Computed values

1. Pt2GeSn [Pmmn]: GGA-PBEsol volume 18.4 Å³ per atom
2. Fe5Si [P4/mmm]: r2SCAN+SOC density of states within about 0.2 eV of the Fermi level 0.497 states/eV per atom, largest spin moment on one atom 2.756 μB, largest orbital moment on one atom, in size 0.045 μB
3. HfZr2S2Se4 [P3m1]: rev-vdW-DF2 lowest optical phonon at the zone centre (negative if imaginary) 21.25 cm⁻¹
4. AlCoNb [P-62m]: SevenNet-l3i5 (machine-learned potential) (remark: doubtful: it relaxed to a cell whose proportions differ from the given one's by over 8%) elastic constant C44 66.77 GPa, Poisson's ratio (Hill average) 0.419, longitudinal speed of sound in a polycrystal 5.838 km/s, transverse speed of sound in a polycrystal 2.183 km/s, elastic Debye temperature 303.3 K
5. Co8Ir [I4/mmm]: AM05 magnetic moment 1.52 μB per atom
6. C2Ge3Hf2Si3 [R3m]: MS2 density of states within about 0.2 eV of the Fermi level 0.485 states/eV per atom
7. SnSb2O6 [C2/c], -1.6% biaxial strain in the (001) plane: HSE06 calculated smallest direct gap 0.451 eV
8. Au2Nb3 [I4/mmm], -0.5% biaxial strain in the (001) plane: PET-OMAD-S (machine-learned potential) volume 17.2 Å³ per atom; vs experimental value: unstrained Au2Nb3 (I4/mmm): volume = 17.34 Å³/atom (diffraction)
9. Au2GaSn2 [Cmc21], -1.2% uniaxial strain along [010]: HSE12s volume 24.2 Å³ per atom
10. AlCr2N [P63/mmc]: GGA-PBEsol magnetic moment 0.15 μB per atom
11. stannite CdCu2SiTe4 [I-42m], -2.4% biaxial strain in the (110) plane: HSE06 strain normal to the (110) plane 1.944 %
12. C26H18N4Ni [Cmc21], at 2 GPa: rVV10 volume 8.4 Å³ per atom; vs experimental value: C26H18N4Ni (Cmc21) at ambient pressure: volume = 9.38 Å³/atom (150 K, diffraction)
13. NiPdSb2Yb2 [P-4m2], on the lattice of Yb2PdPtSb2: mBEEF (remark: 4f moments left out) density of states within about 0.2 eV of the Fermi level 0.733 states/eV per atom, largest spin moment on one atom 0.000 μB
14. Ca2Ge3Ir4Zn [P-4m2]: GGA-PBEsol lowest optical phonon at the zone centre (negative if imaginary) 50.68 cm⁻¹
15. B20 chromium monogermanide [P213]: PBEsol+DMFT largest lasting moment of a d shell in the paramagnet 0.905 μB, largest instantaneous moment of a d shell 2.196 μB, mass enhancement of the quasiparticles 1.964
16. Co2MnPt3 [Pmm2]: r²SCAN density of states within about 0.2 eV of the Fermi level 0.543 states/eV per atom, spin polarisation near the Fermi level -49.76 %, largest spin moment on one atom 3.845 μB